Al_Si (site 2 of 2) in SiGe (P6_3mc) (1/16 substitution) was studied in PBEsol, where its substitutional energy equals 0.54 eV.
the rock-salt LuBi(001) surface (d_slab = 15.3 Å) was studied in LDA, where its computed E_gap equals 0.00 eV. Experiment gives bulk LuBi (Fm-3m) a band gap of 0 eV (metallic, no gap).
Within r²SCAN+D3(BJ), an ultrathin sheet of 4H-CdI2 (P6_3mc) (2L) is found to have a cleaving energy of 0.20 J/m².
Within PET-MAD-S 1.6 (machine-learned potential), the rock-salt PbS(110) surface (d_slab = 8.5 Å) is found to have a surface energy σ of 0.29 J/m².
GaAl2As3 (I-4m2) was studied in PBE, where its V/N equals 23.7 A^3/atom.
Mg substituting for Si (site 4 of 4) in GeSi4 (R-3m) (4.17% Mg) was studied in LDA (remark: doubtful), where its net spin magnetic moment per cell equals 0.108 μ_B and its largest local magnetic moment (spin contribution) equals 0.007 μ_B.
Si_P in Na4HgP2 (R-3m) (1/8 substitution) was studied in r2SCAN, where its net spin magnetic moment per cell equals 1 μ_B and its largest local magnetic moment (spin contribution) equals 0.197 μ_B.
ZrTiN2 (P4/mmm) was studied in PBE, where its density of states within about 0.2 eV of the Fermi energy equals 0.426 states/eV per atom and its average Fermi velocity equals 7.173 10⁵ m/s.
Within EAM (force field), the Fe2CoAl(110) surface (P4/mmm) (d_slab = 7.7 Å) is found to have a surface energy σ of 1.56 J/m².
Within PBE+D3, Ag3NO4 (P-43n) (remark: doubtful) is found to have a density of states within about 0.4 eV of the Fermi energy of 0.066 states/eV per atom.
Within PBE, H_i[0] in CdZnSSe (P3m1) (supercell size: 36 atoms) (remark: doubtful: the moment doesn't fit the electron count, so bands are partly filled on this k-mesh) is found to have a computed maximum gap around the Fermi energy of 0.480 eV and a computed gap between the highest occupied and lowest unoccupied levels of 0.000 eV. Experimentally, Cd0.5Zn0.5S0.5Se0.5 (wurtzite, P63mc) has a band gap of 2.43 eV (film, 300 K, optical transmission).
Within PBEsol, the (11-20) surface of KNbS2 (P63/mmc) (3.4 Å film) is found to have a work function φ of 3.35 eV.
HfTa2O6 (I4/mmm) was studied in MACE-MPA-0 (machine-learned potential), where its V/N equals 10.6 A^3/atom.
Within HSE06, AlGa3N4 (Cm) is found to have a computed E_gap of 3.69 eV. When AlGa3N4 (alloy, P63mc) is measured, the band gap is 3.95 eV (film, 106 nm, 300 K, spectroscopic ellipsometry).
the LiScTe4(001) surface (P2_1/c) (d_slab = 7.0 Å) was studied in PBE (remark: doubtful: it includes the strain energy of another functional's geometry), where its surface energy σ equals 0.14 J/m².
phi-AgIn2 (I4/mcm) was studied in PBE, where its V/N equals 23.4 A^3/atom. Measurements on AgIn2 (I4/mcm) find a volume of 22.17 Å³/atom (diffraction).
In4N3Br3 (Cm) was studied in MACE-MPA-0 (machine-learned potential), where its bulk elastic modulus equals 33 GPa.
Within PET-MAD-S 1.6+D3(BJ) (machine-learned potential), Sb4S3Se3 (Pm) is found to have a formation energy of -0.33 eV atom⁻¹.
Within MEAM (force field), the Li(001) surface (Fm-3m) (d_slab = 15.1 Å) is found to have a surface energy σ of 0.41 J/m².
the TiW(010) surface (Cmmm) (d_slab = 9.0 Å) was studied in r2SCAN, where its density of states within about 0.2 eV of the Fermi energy equals 1.390 states/eV per atom.
Within vdW-DF-cx, a (110)-oriented film of AgCl (thickness ≈ 10 Å, Au substituted for the outermost Ag) is found to have a VBM depth below vacuum of 5.63 eV.
Within LAK, the rock-salt BaO(001) surface (d_slab = 11.2 Å) is found to have a conduction band minimum below the vacuum level of 0.95 eV. Measurements on BaO (Fm-3m) find an electron affinity of 1.3 eV.
Within PET-OMat-S (machine-learned potential), the Pb5S4Te(110) surface (I4/m) (d_slab = 20.1 Å) is found to have a surface energy σ of 0.24 J/m².
Within PBEsol, Zn_Ga in InGaPAs (R3m) (1/7 substitution) is found to have a lattice parameter a of 4.037 angstrom, a cell length c of 20.27 angstrom, a mean dopant-site bond length (CN = 4) of 2.426 angstrom and a ΔV_atom/V_atom of -0.864 %.